{"formula": "YScAlIn3Te6", "sg": "C2", "case": "C2 chemical order, 47% hetero-pairs", "xc": "PET-OMat-S (machine-learned potential)", "energy relative to the C2 order with 40% unlike pairs [meV/atom]": 19.21}
{"formula": "InGa3Al4N2Sb6", "sg": "Cm", "xc": "r2SCAN", "mean distance from the Sb site to its 4 nearest neighbours [Å]": 2.677}
{"formula": "copper chromium chloride (Cu2CrCl6)", "sg": "R3", "xc": "r2SCAN+D3(BJ)", "density of states within about 0.2 eV of the Fermi level [states/eV per atom]": 0.891, "largest spin moment on one atom [μB]": 2.941}
{"formula": "scandium aluminum nitride (ScAlN2)", "sg": "C2/m", "xc": "LDA", "remark": "doubtful: it includes the strain energy of another functional's geometry", "energy of formation [eV per atom]": -1.91}
{"formula": "iridium telluride (Ir3Te4)", "sg": "R-3m", "xc": "LDA", "density of states within about 0.2 eV of the Fermi level [states/eV per atom]": 0.939}
{"formula": "AuAl", "sg": "Cmcm", "xc": "r2SCAN", "volume [Å³ per atom]": 16.8}
{"formula": "intermetallic Y2PdMn3Sn4", "sg": "P-4m2", "xc": "r2SCAN", "transverse speed of sound in a polycrystal [km/s]": 1.656, "elastic Debye temperature [K]": 196.8}
{"formula": "In2Al4N5P", "sg": "P3m1", "xc": "vdW-DF3-opt2", "density of states within about 0.4 eV of the Fermi level [states/eV per atom]": 0.052}
{"formula": "Si3C2Sn", "sg": "P3m1", "xc": "PBEsol", "remark": "without LO-TO splitting", "top optical phonon [cm⁻¹]": 777}
{"formula": "intermetallic Mn3Sn", "sg": "Fm-3m", "case": "uniaxial strain ε = -4.5% along [001]", "xc": "PBEsol", "remark": "not the ground state; doubtful", "orbital moment of the most magnetic element [μB]": 0.021, "energy relative to the unstrained cell [meV/atom]": -120.4, "uniaxial stress, positive in tension [GPa]": -3.038}
{"formula": "Ni2FeTaO6", "sg": "R3", "xc": "PBEsol+SOC", "net moment [μB per atom]": 0.50}
{"formula": "Cd2GeO4", "sg": "Pbam", "xc": "r2SCAN", "volume [Å³ per atom]": 11.6, "measured": "Cd2GeO4 (Pnma): volume = 13.54 Å³/atom (diffraction)"}
{"formula": "vanadium selenide (VSe)", "sg": "P63/mmc", "case": "biaxial ε∥ = +1%, (0001) plane", "xc": "r2SCAN", "remark": "not the ground state", "strain normal to the (0001) plane [%]": -0.737}
{"formula": "In2SeS", "sg": "R3m", "xc": "LDA", "calculated band gap [eV]": 0.39}
{"formula": "Al6Se5S", "sg": "P3m1", "case": "biaxial ε∥ = +1.5%, (0001) plane", "xc": "HSE06+D3", "calculated smallest direct gap [eV]": 2.784, "hole mass (harmonic mean over directions) [m_e]": 0.564, "energy relative to the unstrained cell [meV/atom]": 3.957, "mean in-plane stress, positive in tension [GPa]": 1.752}
{"formula": "GeS2", "sg": "I-42d", "case": "+2% biaxial strain in the (100) plane, other dimensions held", "xc": "GLLB-SC", "remark": "doubtful", "hole mass (harmonic mean over directions) [m_e]": 0.797}
{"formula": "TiNb2Mn3", "sg": "P4/mmm", "case": "+2.4% uniaxial strain along [001]", "xc": "r2SCAN", "lattice constant a [Å]": 3.016, "lattice constant c [Å]": 9.276, "density [g/cm³]": 7.844, "mean distance to the nearest neighbour [Å]": 2.627, "shortest distance from Ti to its first shell of neighbours [Å]": 2.632, "longest distance from Ti to its first shell of neighbours [Å]": 2.632}
{"formula": "Ba2SbTaO6", "sg": "R-3", "case": "P = 6 GPa", "xc": "PBEsol", "volume [Å³ per atom]": 14.5}
{"formula": "hafnium germanide (Hf5Ge3)", "sg": "P63/mcm", "case": "biaxial ε∥ = -0.5%, (0001) plane", "xc": "r2SCAN", "strain normal to the (0001) plane [%]": 0.211}
{"formula": "Mg4La4Al3CdIn4", "sg": "P-43m", "xc": "PET-OMat-S (machine-learned potential)", "bulk modulus [GPa]": 48}
{"formula": "Ni3Sb2", "sg": "Ibam", "case": "on the lattice of Pd3Sb2", "xc": "r2SCAN", "mean distance to the nearest neighbour [Å]": 2.606, "mean distance from the Ni site to its 10 nearest neighbours [Å]": 2.843}
{"formula": "Cd2HgSe3", "sg": "I4/mmm", "xc": "HSE06", "calculated band gap [eV]": 0.00}
{"formula": "intermetallic GaCu2Ag", "sg": "P4/mmm", "case": "lattice fixed to that of AuCu2Ag", "xc": "PBEsol", "mean distance to the nearest neighbour [Å]": 2.672, "mean distance from the Ga site to its 12 nearest neighbours [Å]": 2.718}
{"formula": "intermetallic Pd7Co", "sg": "I4/mmm", "xc": "PBEsol+DMFT", "remark": "not the ground state", "largest lasting moment of a d shell in the paramagnet [μB]": 1.945, "largest instantaneous moment of a d shell [μB]": 2.023}